DFT results

With PBE+D3(BJ), we obtain for the (11-20) surface plane of AlB<sub>3</sub>P<sub>2</sub>As<sub>2</sub> [R3m, No. 160] (film thickness 6.8 Å) a calculated band gap E<sub>g</sub> of 0.6 eV.

With DFT (PBEsol), we obtain for the Va<sub>Ge</sub>[0] defect in alpha-quartz germanium(IV) oxide (27-atom supercell, Ge-rich conditions) a formation energy of 12.0 eV.

Calculations on a sheet of alpha-GeSe [Pnma] (1 layer) with HSE06@PBE yield a calculated band gap E<sub>g</sub> of 1.5 eV. As measured, GeSe (Pnma) has a band gap of 1.26 eV (nanostructure, 4 layers, diffuse reflectance).

Calculations on RhCo<sub>3</sub>Ni [Imm2, No. 44] with DFT (PBEsol) yield a net spin moment of 1.2 μ_B/atom.

With PBE+D3(BJ), we obtain for the (100) surface of CuSbS2 [Pnma] (9.0 Å film) a calculated min. direct gap of 0.674 eV. In experiments on bulk CuSbS2 (orthorhombic chalcostibite, Pnma), the smallest direct gap is 1.41 eV (powder, UV-VIS-NIR diffuse reflectance).

Calculations on the P<sub>S</sub> defect in a sheet of moly disulfide (substituted fraction x = 1/24) with optB88-vdW yield an E<sub>vac</sub> − E<sub>F</sub> of 5.9 eV.

With WC, we obtain for ordered Hf<sub>0.5</sub>Ti<sub>0.5</sub>Si<sub>1.5</sub>Ge<sub>0.5</sub> [Cm, No. 8] an electronic DOS in a window of about ±0.4 eV centered on the Fermi energy of 0.320 states/eV per atom.

With GFN1-xTB (tight binding), we obtain for CSi<sub>3</sub> [P3m1, No. 156] an electronic DOS in a window of about ±0.4 eV centered on the Fermi energy of 0.113 states/eV per atom.

Calculations on the (10-10) surface plane of CrFeTe<sub>2</sub> [P-3m1, No. 164] (film thickness 10.4 Å) with SevenNet-l3i5 (machine-learned potential) yield a specific surface energy of 0.4 J/m².

With HSE06@PBE, we obtain for a free-standing 2D crystal of ordered GaSe<sub>0.5</sub>S<sub>0.5</sub> [P6<sub>3</sub>mc, No. 186] (number of layers: 4) a calculated min. direct gap of 1.900 eV.

With r²SCAN+rVV10, we obtain for a sheet of TaMo3Se8 an electronic DOS in a window of about ±0.4 eV centered on the Fermi energy of 0.320 states/eV per atom.

Calculations on the (001) surface plane of Nb<sub>4</sub>AlTe<sub>8</sub> [F-43m, No. 216] (film thickness 16.9 Å) with RPBE (remark: doubtful: it includes the strain energy of another functional's geometry) yield a specific surface energy of 0.1 J/m².

With PET-OMat-S+D3(BJ) (machine-learned potential), we obtain for the (11-20) surface plane of ordered Sn<sub>0.5</sub>Ge<sub>0.25</sub>Si<sub>0.25</sub> [R3m, No. 160] (slab thickness 6.4 Å, H-passivated) a surface energy referenced to the bulk and molecular H<sub>2</sub> of 0.414 J/m².

With DFT (r2SCAN), we obtain for a neutral Pt-on-Co antisite (next to 8 Al, 1 Co and 1 Rh) in RhPtCo3Al10 [Pm] (30-atom cell) an electronic DOS in a window of about ±0.4 eV centered on the Fermi energy of 0.365 states/eV per atom.

With DFT (PBE), we obtain for the S<sub>Sb</sub> defect in ordered In<sub>0.5</sub>Al<sub>0.5</sub>P<sub>0.5</sub>Sb<sub>0.5</sub> [R3m, No. 160] (substituted fraction x = 1/7) a substitution energy of -1.0 eV.

Calculations on the (11-20) surface of ZnSiN2 [P3m1] (4.6 Å film) with PBEsol+U (remark: doubtful: it includes the strain energy of another functional's geometry) yield a specific surface energy of 1.6 J/m².

Calculations on the (11-20) surface plane of palladium monoselenide [P6<sub>3</sub>/mmc, No. 194] (film thickness 3.8 Å) with DFT (r2SCAN) (remark: doubtful: it includes the strain energy of another functional's geometry) yield a specific surface energy of 0.5 J/m².

With PET-OMat-S (machine-learned potential), we obtain for SrAg<sub>2</sub>AlSb [I4mm, No. 107] a ΔE<sub>f</sub> of -0.4 eV atom⁻¹.

With DFT (LDA), we obtain for a free-standing 2D crystal of ordered Mo<sub>0.5</sub>W<sub>0.5</sub>Te<sub>2</sub> a VBM depth below vacuum of 5.1 eV.

Calculations on a slab model of the (11-20) surface of sodium bismuth disulfide (≈8-Å-thick layer, film plane {110} in the underlying cubic frame) with LAK yield a calculated min. direct gap of 2.373 eV.

With DFT (PBE), we obtain for a free-standing 2D crystal of SnPtS<sub>2</sub>Se<sub>2</sub> [Pm, No. 6] (1L) an electron band mass of 0.50 m_e.

With optB88-vdW, we obtain for Sb<sub>2</sub>WO<sub>6</sub> [P-1, No. 2] a calculated largest E<sub>g</sub> near the Fermi energy of 0.983 eV and a calculated energy gap between occupied and unoccupied states of 0.983 eV. When Sb2WO6 (P-1) is measured, the band gap is 2.38 eV (nanostructure, UV-vis absorption edge of a suspension).

With optB88-vdW, we obtain for the (10-10) surface of Ti2HfCN2 [P-3m1] (5.4 Å film) (remark: doubtful: it includes the strain energy of another functional's geometry) a specific surface energy of 3.3 J/m².

With RPBE, we obtain for the (11-20) surface plane of HfZrCN [R3m, No. 160] (film thickness 9.8 Å) an electronic DOS in a window of about ±0.2 eV centered on the Fermi energy of 0.387 states/eV per atom.

Calculations on the Va<sub>Hf</sub>[0] defect (site 1 of 3) in HfSiC<sub>2</sub> [P3m1, No. 156] (36-atom supercell, elemental reference states) with DFT (PBE) (remark: doubtful: it includes the strain energy of another functional's geometry) yield a formation energy of 7.2 eV.

With DFT (LDA), we obtain for the Mg<sub>i</sub>[0] defect in ordered Mg<sub>0.5</sub>Zn<sub>0.5</sub>Ag<sub>3</sub> [P4/mmm, No. 123] (calculated in a cell of 32 atoms) an electronic DOS in a window of about ±0.4 eV centered on the Fermi energy of 0.269 states/eV per atom.

With DFT (PBEsol), we obtain for the (010) surface plane of ordered Cd<sub>0.75</sub>Hg<sub>0.25</sub>Te [Cm, No. 8] (film thickness 11.5 Å) an electron affinity (EA) of 4.1 eV.

With DFT (LDA), we obtain for the (001) surface plane of TiIrSi<sub>2</sub> [P2<sub>1</sub>/m, No. 11] (film thickness 12.0 Å) (remark: doubtful: it includes the strain energy of another functional's geometry) a specific surface energy of 2.3 J/m².

Calculations on the (11-20) surface plane of ordered InAs<sub>0.5</sub>Sb<sub>0.5</sub> [R3m, No. 160] (film thickness 8.9 Å) with DFT (PBEsol) yield an electron affinity (EA) of 4.0 eV.

Calculations on the Sn<sub>Al</sub> defect (site 1 of 2) in NbNiAl<sub>2</sub> [I-4m2, No. 119] (substituted fraction x = 1/18) with DFT (PBE) yield a substitution energy of 1.0 eV.

Calculations on ordered Hf<sub>0.75</sub>Ti<sub>0.25</sub>O<sub>2</sub> [Immm, No. 71] with LAK (remark: doubtful: it includes the strain energy of another functional's geometry) yield a mixing energy relative to TiO<sub>2</sub> and HfO<sub>2</sub> in the P42/mnm structure of 16.97 meV atom⁻¹.

With DFT (LDA), we obtain for the C<sub>i</sub>[0] defect in 15R-carborundum [R3m, No. 160] (40-atom supercell, Si-rich conditions) (remark: doubtful: it includes the strain energy of another functional's geometry) a formation energy of 6.7 eV.